Calculated properties

| Crystal | Space group | Case | Theory | Remark | Result | observed |
|---|---|---|---|---|---|---|
| CsHBr2 | I4/mcm, no. 140 | lattice parameters set to TlHBr2 values | HSE06 | - | computed lowest direct band-gap energy E_dir 6.205 eV | - |
| FeIr8 | I4/mmm, no. 139 | under biaxial strain of +3% in the (001) plane | r²SCAN | - | spin polarization near the Fermi level 17.25 %; maximum local spin moment 3.199 μB; average in-plane stress (σxx + σyy)/2 (tensile > 0) 15.15 GPa | - |
| HfZr2S5Te | P1 | -1% biaxial strain in the (001) plane | LC-ωPBE | - | computed lowest direct band-gap energy E_dir 6.400 eV | - |
| yttrium monoantimonide | P4/mmm, no. 123 | - | OFR2 | - | DOS near EF (about ±0.2 eV) 0.728 states/eV per atom; average band velocity magnitude at EF 3.547 10⁵ m/s | - |
| Zr7Mn2 | C2/m, no. 12 | - | PET-OMat-S (machine-learned potential) | - | heat of formation -0.03 eV per atom | - |
| ordered HfZrMo0.75W0.25Ir | P-43m, no. 215 | - | PBEsol | - | DOS near EF (about ±0.4 eV) 0.765 states/eV per atom | - |
| Pb4Sn3S6Se | Cm, no. 8 | uniaxially strained by -1% along [010] | r²SCAN | - | energy relative to the unstrained structure 0.554 meV per atom; uniaxial stress σ (positive in tension) -0.633 GPa | - |
| CdMnSn | P4/nmm, no. 129 | - | PBEsol | not the ground state | average volume per atom 19.5 A^3/atom | - |
| laitakarite (Bi4Se3) | R-3m, no. 166 | uniaxially strained by +2.4% along [0001] | PET-OMat-S+D3(BJ) (machine-learned potential) | - | average volume per atom 30.0 A^3/atom | unstrained Bi4Se3 (R-3m): volume 30.08 Å³/atom (diffraction) |
| WCo4Pt | F-43m | - | HSE06 | - | computed electronic band gap 0.00 eV | - |
| CoNiB | Aem2, no. 39 | under biaxial strain of +0.75% in the (100) plane | PET-OMat-S (machine-learned potential) | - | average volume per atom 8.8 A^3/atom | - |
| Hf5FeZn4 | P4/mmm, no. 123 | - | PBEsol | - | heat of formation -0.24 eV per atom | - |
| Mn4FePtPd4 | P4mm, no. 99 | lattice parameters set to Mn4FePtNi4 values | PBEsol | - | elastic modulus C44 171.5 GPa; maximum local spin moment 3.649 μB | - |
| Hf3Ru4Al | R-3m, no. 166 | - | PBEsol+SOC | - | DOS near EF (about ±0.2 eV) 0.413 states/eV per atom | - |
| Cu3Cd2AsO6 | C2/m | - | r²SCAN | - | Cu-site bond length averaged over the 2 nearest neighbours 1.830 Å | - |
| SnGeSb | P-3m1, no. 164 | - | r²SCAN | - | calculated density 4.952 g cm⁻³; avg. NN distance rNN 2.692 Å; a 4.256 Å; length of lattice vector c 13.39 Å; Sn-site bond length averaged over the 4 nearest neighbours 3.211 Å | - |